1. cubic yttrium oxide, pressure: 8 GPa: DFT-PBEsol mean atomic volume 14.0 Å³ per atom [experimental value: Y2O3 (Ia-3) at ambient pressure: volume = 14.87 Å³/atom (diffraction)]
2. MnB2 in P6/mmm, -1.6% biaxial strain in the (0001) plane: DFT (LDA) calculated band gap 0.00 eV [experimental value: unstrained MnB2 (P6/mmm): band gap = 0 eV (a metal, no gap)]
3. body-centered cubic tungsten: DFT (LDA) elastic stiffness constant C44 145.4 GPa, Poisson's ratio (Voigt–Reuss–Hill average) 0.303, longitudinal sound velocity vl (polycrystalline) 5.286 km/s, S-wave velocity of the polycrystalline material 2.811 km/s, Debye temperature derived from elastic moduli 375.9 K [experimental value: C44 = 160.8 GPa (bcc, 298 K), Poisson's ratio = 0.284 (bcc), longitudinal speed of sound = 5410 m/s, or 5.41 km/s, transverse speed of sound = 2.88 km/s, Debye temperature = 310 K (3-layer polytype, calorimetric, fitted where Cm = half of 3R)]
4. MnZnS₂ in Cm, no. 8, (010)-plane biaxial strain: +1.5%, cell clamped out of plane: DFT-PBEsol largest single-site spin moment (m_max) 4.040 μ_B, E_strain 3.980 meV per atom, direction-averaged in-plane stress σip (positive for tension) 2.271 GPa
5. WCoCu in P3₁12, no. 151: EAM (force field) lowest zone-centre optic mode frequency (negative when imaginary) 58.91 cm^-1
6. Ga2PAs in P3m1, +4.5% shear strain between [11-20] and [1-100]: PET-OMat-S+D3(BJ) (machine-learned potential) lowest zone-centre optic mode frequency (negative when imaginary) 58.00 cm^-1
7. Eu₂MnGa₈ in P4/mmm, no. 123: PBE+U net spin moment 1.03 μB/atom
8. cubic double perovskite strontium chromium rhenium oxide, -3% isotropic strain within the (111) plane: CHGNet 0.3.0 (machine-learned potential) mean atomic volume 12.1 Å³ per atom
9. fct iron platinum: SCAN mean atomic volume 13.5 Å³ per atom [experimental value: volume = 13.80 Å³/atom (diffraction)]
10. In₄Ga₂PAs₅ in C2, no. 5, +0.75% isotropic strain within the (001) plane: SevenNet-0 (machine-learned potential) E_strain 0.630 meV per atom, direction-averaged in-plane stress σip (positive for tension) 0.495 GPa
11. Eu₃GaAl₂Si₃ in P6₃/mmc, no. 194: PBE+U length of lattice vector a 4.231 Å, lattice constant c 27.48 Å
12. MgZnO2 in Cm, -2% biaxial strain in the (001) plane: PET-MAD-S 1.6+D3(BJ) (machine-learned potential) mean atomic volume 11.4 Å³ per atom
13. ordered Hf₀.₅Zr₀.₅O₂ in Pc, no. 7, -1% isotropic strain within the (001) plane: HSE06@PBE calculated lowest direct bandgap 6.246 eV
14. silver nitrite in Imm2, no. 44: DFT-r2SCAN lowest zone-centre optic mode frequency (negative when imaginary) 37.23 cm^-1
15. CuAu-ordered Ga₀.₅Al₀.₅N in P4̄m2, no. 115: WC mean atomic volume 11.0 Å³ per atom
16. Ag₂PdP₂O₇ in C2/c, no. 15, -2% isotropic strain within the (010) plane: DFT-PBE mean atomic volume 14.4 Å³ per atom [experimental value: unstrained Ag2PdP2O7 (C2/c): volume = 13.71 Å³/atom (293 K, diffraction)]
17. ordered Cd₀.₅Zn₀.₅S in R3m, no. 160: Stillinger-Weber (force field) K0 79 GPa
18. Al2SeS in R3m: MACE-MPA-0+D3(BJ) (machine-learned potential) mean atomic volume 23.8 Å³ per atom
19. LiCu₂F₅ in Cmcm, no. 63, under uniaxial strain of +2.4% in the [001] direction, other dimensions fixed: DFT-PBEsol net spin moment 0.25 μB/atom
20. ordered W₀.₅Mo₀.₅Se₂ in Pmmn, no. 59, +0.5% isotropic strain within the (010) plane: PBE+D3(BJ) longest center-to-vertex distance in the Mo coordination polyhedron 2.537 Å, out-of-plane strain normal to (010) -0.195 %
21. BeZn₃S₄ in P3m1, no. 156, +2% isotropic strain within the (112̄0) plane: DFT-r2SCAN hole effective mass mh* harmonically averaged over directions 0.542 m_e, E_strain 6.876 meV per atom, direction-averaged in-plane stress σip (positive for tension) 3.082 GPa
22. ordered Mg₀.₅Cd₀.₅Cl₂, two-dimensional (2D) nanosheet, uniaxial ΔL/L0 = +4% along the in-plane direction orthogonal to a shortest lattice vector: DFT (LDA) E_vac − E_VBM 8.16 eV
23. AgNbS₃ in R3c, no. 161, ε_[11̄00] = +1.2%, uniaxial: DFT-PBEsol mean atomic volume 19.6 Å³ per atom
24. Ti₅C₂N₃ in R3̄m, no. 166: DFT-r2SCAN calculated band gap 0.00 eV
25. ordered Hf₀.₂₅Zr₀.₇₅Se₂ in P3̄m1, no. 164, (0001)-plane biaxial strain: +1.6%, cell clamped out of plane: GFN1-xTB (tight binding) (remark: doubtful: it relaxed to a cell whose proportions differ from the given one's by over 8%) E_strain 4.314 meV per atom, direction-averaged in-plane stress σip (positive for tension) 1.679 GPa
26. HgCd3S4 in Pm, at 4.5 GPa: PET-MAD-S 1.6 (machine-learned potential) mean atomic volume 23.9 Å³ per atom
27. La₂Fe₃AlSi in P2₁/c, no. 14: DFT-PBE ΔEf -0.21 eV/atom
28. ordered Co₂Hf₀.₅Zr₀.₅Si₂ in Cmmm, no. 65, ε_[010] = -3%, uniaxial: AM05 electronic DOS in a window of about ±0.2 eV centered on the Fermi energy 0.605 states/eV per atom
29. MgCdAsCl in P3m1, no. 156: WC (remark: doubtful: it includes the strain energy of another functional's geometry) ΔEf -0.54 eV/atom
30. La2LuScO6 in Pm: DFT-PBEsol me* 0.64 m_e
31. RuIr in P6̄m2, no. 187, -2.4% isotropic strain within the (0001) plane: DFT-PBE length of lattice vector a 2.670 Å, lattice constant c 4.431 Å, crystal density 17.80 g/cm^3, average nearest-neighbor distance 2.670 Å, minimum distance from Ru to its nearest neighbors 2.670 Å, longest center-to-vertex distance in the Ru coordination polyhedron 2.699 Å
32. ZrSnO₄ in Cmmm, no. 65, -2% isotropic strain within the (010) plane: DFT-PBEsol length of lattice vector a 6.665 Å, b-axis lattice constant 6.913 Å, lattice constant c 3.148 Å, crystal density 6.274 g/cm^3, average nearest-neighbor distance 2.043 Å, minimum distance from Sn to its nearest neighbors 2.022 Å